Calculated properties

We ran r2SCAN+rVV10 on C₂₀H₁₆Br₂ (P1̄, triclinic) and found that its 2p orbital population per C atom (occupied states) is 3.1, its 1s orbital population per H atom (occupied states) is 0.7, its occupied H 1s band centre relative to the VBM is -5.72 eV, its 4p orbital population per Br atom (occupied states) is 5.2 and its occupied Br 4p band centre relative to the VBM is -1.87 eV. When Rb₂Ag₂ThS₄ (C2/m, monoclinic) is calculated with r2SCAN+rVV10, the electron density-of-states effective mass is 0.81 m0, the effective DOS Nc (T = 300 K) is 1.8e+19 per cm³, the gap to the next-higher conduction band is 0.34 eV, the hole effective mass mp* is 1.2 m0, the density-of-states mass md* for holes is 2.6 m0 and the hole effective density of states (Nv) at 300 K is 1.1e+20 per cm³. When Ag₂ClF (Cmce, orthorhombic) is calculated with HSE, the theoretical smallest direct gap is 2.30 eV and the theoretical band gap in the presence of spin-orbit coupling is 2.22 eV. When Ag3MoCl7 (Cm) is calculated with r2SCAN+U+rVV10, the average volume per atom is 25 Å³/atom. When tetragonal strontium magnesium tungstate is calculated with GW (G0W0@r2SCAN), the theoretical smallest direct gap is 5.08 eV, the QP weight at the VBM is 0.76, the quasi-particle pole strength at the conduction band bottom is 0.80, the theoretical band gap in the presence of spin-orbit coupling is 5.04 eV and the theoretical min. direct gap (incl. SOC) is 5.06 eV. As measured, it has an optical gap of 3.6 eV (at room temperature, from the onset of optical absorption) and an optical gap of 3.6 eV (onset of absorption, approximate). When Hf6MnAl2 (P-62m) is calculated with r²SCAN, the average Bader charge of Hf is 0.77 e, the average Bader charge of Mn is -1.91 e and the average Bader charge of Al is -1.35 e. We ran r²SCAN on SrMg₃Rh₂ (P6/mmm, hexagonal) and found that its width of the photon-energy range with hyperbolic dispersion is 0.00 eV and its interband ε2 averaged over 800–2500 nm is 28. When C₁₄H₁₈O₁₀S₂ (P1̄, triclinic) is calculated with r2SCAN+rVV10, the modulus of rigidity is 7.7 GPa, the E is 19.4 GPa, the Poisson ratio is 0.26, the mass density is 1.58 g/cm^3, the bulk modulus is 11.8 GPa and the universal anisotropic index is 2.2.